According to r2SCAN, cuprite (dicopper oxide) (remark: without LO-TO splitting) has a highest optical phonon frequency at Γ of 646 cm-1. When it is measured, the highest zone-centre phonon is 605 cm⁻¹ (cuprite, single crystal, infrared reflectance with Kramers-Kronig transformation).